Calculated properties

clinoenstatite-type GeMgO3 by MACE-MPA-0 (machine-learned potential) → volume 11.3 Å³/atom [expt.: volume = 10.88 Å³/atom (293 K, diffraction)]
FeCoP (space group Pnma) by SevenNet-l3i5 (machine-learned potential) → volume 10.8 Å³/atom
zinc-blende AlAs by PBE → volume 23.6 Å³/atom [expt.: volume = 22.67 Å³/atom (diffraction)]
BiTaO4 (space group I41/amd) by PBEsol → volume 15.6 Å³/atom [expt.: BiTaO4 (Pnna): volume = 13.72 Å³/atom (diffraction)]
AgAlCl4 (space group P-1) by PBE+D3(BJ) → volume 22.5 Å³/atom
cubic perovskite AlO3Y (space group Pm-3m) by SevenNet-0+D3(BJ) (machine-learned potential) → volume 10.1 Å³/atom [expt.: AlO3Y (P63/mmc): volume = 12.34 Å³/atom (diffraction)]
β-InSe (space group P63/mmc) by PET-OMat-S+D3(BJ) (machine-learned potential) → volume 29.5 Å³/atom
Al3AsSb2 (space group Imm2) by PBEsol → volume 26.9 Å³/atom
CuMgS2 (space group C2/m) by MACE-MPA-0 (machine-learned potential) → volume 17.9 Å³/atom
orthorhombic GeNi by vdW-DF-cx → volume 13.5 Å³/atom [expt.: volume = 13.40 Å³/atom (diffraction)]
AuCuSb2 (space group P-3m1) by PET-MAD-S 1.6 (machine-learned potential) → volume 21.4 Å³/atom
Pb3SSe2 (space group Immm) by PBEsol → volume 27.4 Å³/atom